lorándite TlAsS2 by optB86b-vdW => lattice constant a 6.100 Å, lattice constant b 11.386 Å, lattice constant c 12.312 Å, cell angle β 104.64 degrees
rocksalt CdO by MACE-MPA-0 (a learned potential that was trained on PBE), at its own relaxed structure and not DFT's => formation energy -0.98 eV/atom [measured: formation enthalpy = -258.2 kJ/mol (fcc, 298 K)]
Bi2Hg3S2Cl8 in C2/m by HSE06+D3 => computed band gap 4.10 eV [measured: band gap = 3.26 eV (optical measurement)]
foordite (SnNb2O6) by optB88-vdW => lattice constant a 17.243 Å, lattice constant b 4.913 Å, lattice constant c 5.614 Å, cell angle β 91.29 degrees [measured: SnNb2O6 (C2/c): a = 17.12 Å (film, 20 nm, X-ray diffraction, on the paper's own axes)]
Ba5(BO3)3F in Pnma by PBE0 => formation energy -3.02 eV/atom
La3LuSe6 in Pnnm, based on the r²SCAN-rVV10 crystal structure by HISS => computed band gap 1.28 eV [measured: band gap = 1.26 eV (powder, diffuse reflectance)]
monoclinic Cu6Sn5 by rev-vdW-DF2 => elastic constant C33 129 GPa, elastic constant C44 30.1 GPa, elastic constant C66 35.7 GPa
fluorite CeO2 by HSEsol (remark: without LO-TO splitting) => highest zone-center phonon 462 cm-1 [measured: highest zone-centre phonon = 464 cm⁻¹ (cubic fluorite, ceramic, 300 K, Raman scattering)]
brucite Mg(OH)2 in P-3m1 by r2SCAN+rVV10 (remark: the highest polar mode's) => TO phonon at Γ 3823 cm⁻¹
cubic V3Si by AM05 => elastic constant C33 252 GPa, elastic constant C44 78.3 GPa, elastic constant C66 78.3 GPa [measured: C44 = 80.9 GPa (300 K)]
α-CsCl by BLYP (remark: of the electrons alone, at long wavelengths) => refractive index 1.61, birefringence 0.000 [measured: refractive index = 1.606 (cubic, single crystal, at 10000 nm, 298 K)]
tetragonal γ-LiAlO2 by B3LYP => lattice constant a 5.201 Å, lattice constant c 6.243 Å [measured: a = 5.169, c = 6.268 Å (γ, tetragonal)]
CsAg5Te3 in P42/mnm by MS2 => lattice constant a 14.591 Å, lattice constant c 4.506 Å [measured: a = 14.67, c = 4.6 Å]
Bi2I4O13 in P212121 by vdW-DF-cx => volume 15.4 Å³/atom [measured: volume = 15.62 Å³/atom (163 K, diffraction)]
NdGaO3 in Pnma by revPBE => highest phonon at Γ with LO-TO splitting 614 cm⁻¹
Rb4Ge(P2Se6)2 in Pca21 by r²SCAN => lattice constant a 14.501 Å, lattice constant b 7.458 Å, lattice constant c 24.570 Å [measured: a = 14.188, b = 7.357, c = 24.291 Å (293 K, diffraction, on the paper's own axes)]